Simulation summary

FeSi-type ruthenium monosilicide, -1.5% uniaxial strain along [001]; TASK; calculated electronic band gap: 0.20 eV; vs experiment: unstrained RuSi (P213): band gap 0.26 eV (electrical transport)
alpha-nitrogen (N), at 3 GPa; r2SCAN+rVV10; calculated electronic band gap: 7.02 eV; vs experiment: N2 (Pa-3): optical gap 8.5 eV (film, 6 K, VUV absorption)
Hg3CdS4 (space group P-43m), on the lattice of Hg3ZnS4; HSE; calculated electronic band gap: 0.93 eV
In2Al5As4Sb3 (space group R3m), on the lattice of Ga2Al5As4Sb3; r2SCAN+D4; calculated electronic band gap: 0.25 eV
Sn3Si6C (space group Imm2), at 1 GPa; HSE03; calculated electronic band gap: 0.00 eV
NaLa2TaO6 (space group P21/c), +2.25% shear strain between [010] and [100]; DD-RSH-CAM; calculated electronic band gap: 7.10 eV
TiRu3 (space group Pm-3m); r2SCAN+rVV10; calculated electronic band gap: 0.00 eV
CdZn2Se3 (space group Imm2), at 1 GPa; HSE; calculated electronic band gap: 2.03 eV
K2NaLiTe2 (space group P-4m2); WC; calculated electronic band gap: 2.24 eV
MgZn5S4Se2 (space group P3m1), +1% biaxial strain in the (0001) plane; HSE; calculated electronic band gap: 2.76 eV
Rb4MgP2 (space group R-3m); HSE; calculated electronic band gap: 1.02 eV
Na2AlGaSe4 (space group I-42m); HSE; calculated electronic band gap: 3.04 eV
CdZnSn2As4 (space group I-4), at 4.5 GPa; HSE; calculated electronic band gap: 0.77 eV
YHfTiIr2 (space group F222); r²SCAN; calculated electronic band gap: 0.00 eV
Fr2RbBiH3F3 (space group Fmm2); HSE12; calculated electronic band gap: 3.21 eV
TiNi2Sn (space group Fm-3m); rSCAN; calculated electronic band gap: 0.00 eV; vs experiment: band gap 0 eV (Heusler, a metal, no gap)
wurtzite beryllium oxide; WC; calculated electronic band gap: 7.50 eV; vs experiment: band gap 10.6 eV
ordered Sn0.75Ge0.25Te (space group Pm); rev-vdW-DF2; calculated electronic band gap: 0.16 eV
Cd2Zn2Se3Te (space group R3m); HSE; calculated electronic band gap: 1.33 eV
BeZnCd4Se6 (space group Cm); r2SCAN+SOC; calculated electronic band gap: 1.46 eV
beta-silicon nitride, +3.38% shear strain between [0001] and [1-100]; DD-RSH-CAM; calculated electronic band gap: 6.99 eV; vs experiment: unstrained Si3N4 (amorphous): band gap 5.0 eV (298 K)
diamond cubic Si (space group Fd-3m); optB86b-vdW; calculated electronic band gap: 0.61 eV; vs experiment: band gap 1.11 eV (cubic)
AlAu3 (space group Pm-3m); HSE; calculated electronic band gap: 0.00 eV
SrAl2H2 (space group P-3m1), on the lattice of SrGa2H2; HSE; calculated electronic band gap: 0.00 eV